Simulation summary

monoclinic bismuth gallium oxide BiGaO₃ (space group No. 15) was studied in r2SCAN, where its heat of formation equals -1.64 eV/atom.
orthorhombic magnesium nickel oxide Mg₅Ni₂O₈ (space group No. 71) was studied in r2SCAN+U, where its net magnetization equals 0.00 Bohr magnetons per atom.
orthorhombic CuTiSbS₄ (space group No. 62) was studied in r2SCAN+rVV10, where its volume per atom equals 20.8 Å^3/atom.
Within r2SCAN, NdInVN3 (space group Cmcm) is found to have a volume per atom of 17.6 Å^3/atom.
Within the learned potential PET-MAD, at its own relaxed structure and not DFT's, orthorhombic calcium thioaluminate (space group No. 66) is found to have an equilibrium volume predicted by a machine-learned interatomic potential of 22.06 Å^3/atom, a MLIP formation energy (MLIP-relaxed structures) of -1.619 eV/atom and an energy relative to competing phases from a machine-learning potential at its own optimized geometries of 19 meV atom⁻¹.
orthorhombic strontium vanadium antimonide Sr₃VSb₃ (space group No. 64) was studied in r2SCAN (remark: the magnetic order is undecided), where its largest local moment equals 2.24 μ_B, its magnetization equals 0.00 T, its absolute spin polarisation at the Fermi level equals 0.00 % and its energy of the lowest non-ferromagnetic order relative to the ferromagnetic state equals -1 meV per magnetic atom.
Experiment gives CuS (P63/mmc) a volume of 17.01 Å³/atom (diffraction). rhombohedral copper(II) sulfide (space group No. 166) was studied in r2SCAN+rVV10, where its volume per atom equals 16.7 Å^3/atom.
tetragonal Mo₂SiO₅ (space group No. 141) was studied in r2SCAN, where its net magnetization equals 0.00 Bohr magnetons per atom.